Computed values

Q: What does r2SCAN+D3(BJ) give for ordered BiTeI0.75Cl0.25 (Cm)?
A: The calculated E_g^dir is 1.430 eV.

Q: What does DD-RSH-CAM+SOC give for Ca2OTe (P4/nmm)?
A: The calculated E_g^dir is 3.139 eV.

Q: What does HSE06 give for Hf2ZrGeO8 (I-4)?
A: The calculated E_g^dir is 6.305 eV.

Q: What does HISS give for PbCd2S3 (Imm2)?
A: The calculated E_g^dir is 2.823 eV.

Task: estimate the HSE06 result for Al2GaB2P5 (Cm) (+3% uniaxial strain along [010]).
Answer: calculated E_g^dir 1.442 eV, strain energy per atom 8.141 meV/atom and applied uniaxial stress (σ > 0 for tension) 5.150 GPa

Task: estimate the HSE06 result for BiSF (P63mc).
Answer: calculated E_g^dir 2.687 eV

Q: What does HSE06 give for Li2AuBr (Fm-3m)?
A: The calculated E_g^dir is 0.642 eV.

When BeSe (zincblende, F-43m) is measured, the smallest direct gap is 5.5 eV (direct gap at zone centre).
Q: What does HSE06 give for wurtzite beryllium selenide (P63mc)?
A: The calculated E_g^dir is 4.994 eV.

Task: estimate the SCAN+rVV10 result for TaTe2H (R3m).
Answer: calculated E_g^dir 1.842 eV

Q: What does HSE06 give for BeHgS2 (Cm)?
A: The calculated E_g^dir is 2.084 eV.

Task: estimate the PBEsol+U result for AlAsO4 (aluminum orthoarsenate) (F-43m).
Answer: calculated E_g^dir 4.045 eV

Q: What does HSE06 give for RbBiSeTe (R3m) (on the lattice of RbBiSTe)?
A: The calculated E_g^dir is 2.018 eV.

Q: What does HSE06 give for Al6As5Sb (P3m1)?
A: The calculated E_g^dir is 1.540 eV.

Task: estimate the r2SCAN+rVV10 result for ordered Cd0.4Mg0.6S0.4Te0.6 (R3m).
Answer: calculated E_g^dir 1.060 eV

Q: What does SOGGA give for CsSnF2Br (Cm)?
A: The calculated E_g^dir is 2.821 eV.

Task: estimate the LDA result for Mo2SSe2Te (Pm) (+2% biaxial strain in the (001) plane, other dimensions held).
Answer: calculated E_g^dir 1.211 eV

In the lab, LaCuOS (P4/nmm) shows a band gap of 3.1 eV.
Q: What does PBE0 give for LaCuOS (lanthanum copper oxysulfide) (P4/nmm)?
A: The calculated E_g^dir is 3.657 eV.

Task: estimate the GGA-PBEsol result for LiBSe2 (I-42d) (at 4.5 GPa).
Answer: calculated E_g^dir 1.471 eV

Task: estimate the HSE06 result for Ba2LaNbO6 (I4/m) (-0.8% uniaxial strain along [100]).
Answer: calculated E_g^dir 4.718 eV, strain energy per atom 0.416 meV/atom and applied uniaxial stress (σ > 0 for tension) -1.033 GPa

Experiment gives unstrained Na2PdC2 (P-3m1) a smallest direct gap of 2.09 eV (powder, diffuse reflectance).
Q: What does HSE06 give for Na2PdC2 (P-3m1) (-2.4% uniaxial strain along [0001])?
A: The calculated E_g^dir is 1.580 eV, the strain energy per atom is 12.39 meV/atom and the applied uniaxial stress (σ > 0 for tension) is -9.158 GPa.

Task: estimate the DD-RSH-CAM result for cubic Th3P4-type trititanium tetranitride.
Answer: calculated E_g^dir 0.985 eV

Q: What does DD-PBE0 give for PdO2 (palladium(IV) oxide) (P-3m1)?
A: The calculated E_g^dir is 2.579 eV.

Q: What does HSE06 give for ordered SrZr0.5Ti0.5O3 (C2/m) (+0.8% biaxial strain in the (001) plane)?
A: The calculated E_g^dir is 4.180 eV.

Experiment gives BN (hexagonal (layered), P63/mmc) a smallest direct gap of 6.42 eV (film, 300 K, photocurrent excitation spectroscopy).
Q: What does GW (G₀W₀@HSE06) give for BN (Fmm2) (at 0.5 GPa)?
A: The calculated E_g^dir is 6.903 eV.

In experiments on MgTiO3 (R-3), the band gap is 3.7 eV (298 K).
Q: What does LDA (VWN) give for geikielite (magnesium titanium trioxide)?
A: The calculated E_g^dir is 3.572 eV.

In experiments on ZnS (6H, P63mc) at ambient pressure, the band gap is 3.84 eV.
Q: What does HSE06 give for 6H-zinc monosulfide (P63mc) (at 3 GPa)?
A: The calculated E_g^dir is 3.492 eV.

Q: What does sX-LDA give for Ge2Si (I41/amd) (+2% biaxial strain in the (110) plane, other dimensions held)?
A: The calculated E_g^dir is 0.703 eV.

Task: estimate the GGA-PBEsol result for AgMg2InO4 (I-42m).
Answer: calculated E_g^dir 0.502 eV

As measured, GaP0.8As0.2 (alloy, F-43m) has a smallest direct gap of 2.44 eV (polycrystal, 1e+17 carriers per cm³, 300 K, electroreflectance).
Q: What does LDA give for Ga5P4As (I-4m2) (on the lattice of Al5P4As)?
A: The calculated E_g^dir is 1.193 eV.

Task: estimate the r2SCAN+D3(BJ) result for Ba3CdO4 (Cmmm) (on the lattice of Ba3SrO4).
Answer: calculated E_g^dir 2.070 eV

Task: estimate the HSE06 result for Na2LaO6I (R-3).
Answer: calculated E_g^dir 4.629 eV

Task: estimate the r2SCAN+D3(BJ)-ATM+SOC result for GaOCl (gallium oxide chloride) (P21/m).
Answer: calculated E_g^dir 2.914 eV